Experiment gives GaSe0.5S0.5 (alloy, layered hexagonal, P63/mmc) a highest zone-centre phonon of 340 cm⁻¹ (Raman spectroscopy).
Q: What does r2SCAN+D4 give for Ga2SeS (P-3m1) (remark: without LO-TO splitting)?
A: The highest zone-center phonon frequency is 343 cm⁻¹.

Task: estimate the r2SCANh result for KLuO2 (R-3m) (remark: without LO-TO splitting).
Answer: highest zone-center phonon frequency 508 cm⁻¹

Q: What does B3LYP give for AgCd2AlO4 (I-42m) (remark: without LO-TO splitting)?
A: The highest zone-center phonon frequency is 679 cm⁻¹.

Task: estimate the r2SCANh result for Sr6YAl(BO3)6 (R-3) (remark: without LO-TO splitting).
Answer: highest zone-center phonon frequency 1357 cm⁻¹

Task: estimate the HSE06+D3 result for ZnBeS2 (R3m) (remark: without LO-TO splitting).
Answer: highest zone-center phonon frequency 605 cm⁻¹

Q: What does r2SCANh give for double perovskite Ba2LuSbO6 (remark: without LO-TO splitting)?
A: The highest zone-center phonon frequency is 775 cm⁻¹.

Q: What does r2SCAN+U give for RbGdW2O8 (C2/c) (remark: without LO-TO splitting)?
A: The highest zone-center phonon frequency is 937 cm⁻¹.

Q: What does r2SCANh give for Ag2BeSiS4 (I-4) (remark: without LO-TO splitting)?
A: The highest zone-center phonon frequency is 529 cm⁻¹.

Task: estimate the r2SCAN+rVV10 result for CsI2F (P4/mmm) (remark: without LO-TO splitting).
Answer: highest zone-center phonon frequency 201 cm⁻¹

Task: estimate the r2SCAN result for Sr3Ta2O8 (I41/a) (remark: without LO-TO splitting).
Answer: highest zone-center phonon frequency 810 cm⁻¹

As measured, Sr2NiWO6 (I4/m) has a highest zone-centre phonon of 850 cm⁻¹ (powder, Raman).
Q: What does r2SCAN+U give for Sr2NiWO6 (I4/m) (remark: without LO-TO splitting)?
A: The highest zone-center phonon frequency is 853 cm⁻¹.

Task: estimate the r2SCAN result for BiScO4 (I41md) (remark: without LO-TO splitting).
Answer: highest zone-center phonon frequency 685 cm⁻¹